formula	space group	case	observed	theory	remark	result
AuSr<sub>2</sub>O<sub>2</sub>Cl	R-3m	-	-	r2SCAN+D3(BJ)	-	static dielectric constant ε<sub>0</sub> 8
δ-Ni<sub>2</sub>Al<sub>3</sub>	-	+2.25% shear deformation between [0001] and [11-20]	-	r2SCAN meta-GGA	-	density of states within about 0.2 eV of the Fermi energy 0.235 states/eV per atom; strain energy 2.076 meV/atom; shear stress component 2.235 GPa
gallium telluride	R-3m	[11-20] axis strained uniaxially by -0.75%	GaTe (P63/mmc): smallest direct gap = 1.45 eV (film, optical transmission)	r2SCAN+D3(BJ)	-	theoretical smallest direct gap 1.005 eV
CoMnLa<sub>2</sub>Si<sub>6</sub>	Amm2	biaxially strained by -0.75% in the (001) plane	-	HSE06 hybrid DFT	-	density of states within about 0.2 eV of the Fermi energy 0.260 states/eV per atom; strain energy 1.390 meV/atom; average in-plane normal stress (+ tensile, − compressive) -1.746 GPa
Cd4MnSeTe4	R3m	-	-	PET-OMat-S (machine-learned potential)	not the ground state	mean atomic volume 34 Å³/atom
TaSe<sub>4</sub>	P4/mcc	-	-	r2SCAN meta-GGA	-	theoretical electronic band gap 0.0 eV
ZrGe2O6	P-31m	+4.5% shear strain between [11-20] and [0001]	-	HSE06 hybrid DFT	-	theoretical electronic band gap 5.2 eV
ScCaSe<sub>2</sub>	P4/mmm	-	-	optB88-vdW	-	mean atomic volume 23 Å³/atom
Cs2SeCl4Br2	I4/mmm	+1.5% biaxial strain in the (001) plane	-	r2SCAN meta-GGA	-	wavenumber of the lowest-lying optical phonon at the Brillouin zone centre (negative if imaginary) 40.92 cm^-1; orientationally averaged electronic relative permittivity ε<sub>r</sub>,∞ 3.430; n<sub>∞</sub> (orientational average) 1.852; double refraction (n<sub>e</sub> − n<sub>o</sub>) 0.102
In<sub>2</sub>CuAuTe<sub>4</sub>	I-42m	-	-	DFT (PBEsol)	-	wavenumber of the lowest-lying optical phonon at the Brillouin zone centre (negative if imaginary) 30.77 cm^-1
Al4TeSe3At4	P1	-	-	HSE06+D3(BJ)	-	mean atomic volume 32 Å³/atom
PtRh<sub>2</sub>Ru	I-4m2	[001] axis strained uniaxially by +1.5%	-	PET-OMat-S (machine-learned potential)	-	strain energy 2.728 meV/atom; σ<sub>uniaxial</sub> (tensile > 0) 4.065 GPa